Calculated properties

crystal & space group & system & functional & remark & result & expt. \\
\hline
Al$_{5}$P$_{3}$As$_{2}$ & R3m & uniaxial ε_[0001] = +2%, ε$_{⊥}$ = 0 & MACE-MPA-0 (machine-learned potential) & without LO-TO splitting & highest-frequency Γ mode without LO–TO splitting 422 cm^-1 & - \\
TaRuCoAl & P4mm & external pressure of 4 GPa & GGA-PBEsol & - & V/N 13.4 A^3/atom & - \\
hexagonal diamond (C) & - & - & rev-vdW-DF2 & - & V/N 5.7 A^3/atom & volume = 5.66 Å³/atom (diffraction) \\
fcc Cu & - & - & GGA-PBEsol & - & D(E) averaged from about 0.2 eV below to about 0.2 eV above E$_{F}$ 0.296 states/eV per atom; ⟨v$_{F}$⟩ 10.99 10⁵ m/s; Hill shear modulus 58.86 GPa; VRH Young's modulus 157.9 GPa; stiffness matrix element C11 205.7 GPa; stiffness matrix element C12 145.7 GPa & shear modulus = 44.1 GPa (polycrystal, 298 K, annealed), Young's modulus = 130 GPa (fcc, 298 K), C11 = 168 GPa (single crystal, 300 K), C12 = 122.1 GPa (fcc) \\
GaAlP$_{2}$ & R3m & biaxially strained by -3% in the (0001) plane & r2SCAN+D3(BJ) & - & ε$_{s}$ 11.4 & - \\
CdAl$_{2}$HfO$_{6}$ & P$\bar{3}$m1 & biaxially strained by -1.5% in the (0001) plane & HSE06@PBE & - & calculated E$_{g}$^dir 3.416 eV & - \\
Hg2SSe & P3m1 & -2.4% biaxial strain in the (0001) plane & GGA-PBE & - & ε$_{zz}$ (z normal to the (0001) plane) 2.016 % & - \\
BaSr$_{2}$Ru$_{3}$O$_{9}$ & P4/mmm & [100] axis strained uniaxially by -3% & GGA-PBE & - & D(E) averaged from about 0.4 eV below to about 0.4 eV above E$_{F}$ 0.575 states/eV per atom; near-E$_{F}$ spin polarization -2.44 %; largest single-site spin moment (m$_{max}$) 1.368 μ_B & - \\
Nb3ZrC2 & Cm & - & GGA-PBEsol & - & ⟨d$_{NN}$⟩ (Zr site, 3-fold coordination) 2.276 Å & - \\
In$_{2}$PCl$_{2}$I & - & ultrathin sheet & GGA-PBEsol & - & ionization energy 5.25 eV & - \\
BiGaSeTe$_{2}$ & R3m & - & PBE+D3(BJ) & - & lowest zone-center optical phonon frequency (negative if imaginary) 28.26 cm^-1 & - \\
BaSrPCl & P4/mmm & - & GGA-PBEsol & - & V/N 30.3 A^3/atom & - \\
InGa$_{3}$Se$_{3}$S & P3m1 & - & PBE+D3(BJ) & - & compression modulus 30 GPa & - \\
MnFeAs & P4/nmm & biaxially strained by +0.5% in the (001) plane & GGA-PBE & - & D(E) averaged from about 0.4 eV below to about 0.4 eV above E$_{F}$ 0.746 states/eV per atom; largest single-site spin moment (m$_{max}$) 3.104 μ_B & unstrained MnFeAs (tetragonal, P4/nmm): ordered moment = 3.6 μB (for Mn, 290 K) \\
tetragonal BaTiO3 & P4mm & - & HSEsol & - & calculated E$_{gap}$ 3.18 eV & band gap = 3.3 eV (perovskite, approximate) \\
spinel MgY2S4 & Fd-3m & - & GGA-PBEsol & - & V/N 24.1 A^3/atom & - \\
SnO$_{2}$ & P6$_{2}$22 & - & B3LYP & - & calculated E$_{gap}$ 3.88 eV & SnO2 (rutile, P42/mnm): band gap = 3.8 eV (powder, UV-vis-NIR diffuse reflectance) \\
β-SiC & - & biaxially strained by +0.5% in the (001) plane & GFN1-xTB (tight binding) & - & V/N 11.3 A^3/atom & unstrained SiC (F-43m): volume = 10.35 Å³/atom (diffraction) \\
HfTi$_{3}$ & P4/mmm & - & GGA-PBE & - & D(E) averaged from about 0.2 eV below to about 0.2 eV above E$_{F}$ 1.794 states/eV per atom & - \\
GaBNP & P$\bar{6}$m2 & - & optB88-vdW & - & calculated E$_{gap}$ 0.85 eV & - \\
YNbSe2Te2 & P-6m2 & - & vdW-DF-cx & - & calculated E$_{gap}$ 0.00 eV & - \\
Ge$_{3}$Si & R3m & biaxially strained by -2% in the (10$\bar{1}$0) plane & GGA-PBE & - & V/N 22.3 A^3/atom & - \\
NaOH & Pbcm & - & PBEsol+D3 & - & ΔE$_{f}$ -1.55 eV atom⁻¹ & NaOH (crystalline II): formation enthalpy = -101.99 kcal/mol (298 K) \\
HgCdSTe & P3m1 & - & WC & - & calculated E$_{gap}$ 0.00 eV & - \\
ScTaPd$_{6}$ & P4/mmm & - & PET-OMat-S (machine-learned potential) & without LO-TO splitting & highest-frequency Γ mode without LO–TO splitting 207 cm^-1 & - \\
Ca2CuO3 & Immm & +3.6% shear strain between [001] and [100] & PBEsol+D3 & - & D(E) averaged from about 0.2 eV below to about 0.2 eV above E$_{F}$ 0.119 states/eV per atom & - \\
cubic antiperovskite Na$_{3}$OCl & - & (001) in-plane biaxial strain of +2%, no out-of-plane cell relaxation & MACE-MPA-0+D3(BJ) (machine-learned potential) & - & energy relative to the unstrained structure 3.258 meV atom⁻¹; average in-plane normal stress (+ tensile, − compressive) 1.342 GPa & - \\
AgAl$_{3}$ & Cmmm & - & PET-OMat-S (machine-learned potential) & - & V/N 16.8 A^3/atom & - \\
W2SSeTe2 & P3m1 & -1.5% biaxial strain in the (0001) plane & r2SCAN+D3(BJ) & without LO-TO splitting & highest-frequency Γ mode without LO–TO splitting 403 cm^-1 & - \\
SrNi$_{2}$Sn$_{2}$ & P4/nmm & - & GGA-PBE & - & ΔE$_{f}$ -0.40 eV atom⁻¹ & - \\
TaW$_{4}$ & C2/m & biaxially strained by -1.2% in the (001) plane & EAM (force field) & - & energy relative to the unstrained structure 7.549 meV atom⁻¹; average in-plane normal stress (+ tensile, − compressive) -6.282 GPa & - \\
In$_{2}$BSbAs$_{2}$ & Imm2 & biaxially strained by -0.75% in the (001) plane & LDA & - & calculated E$_{g}$^dir 0.203 eV & - \\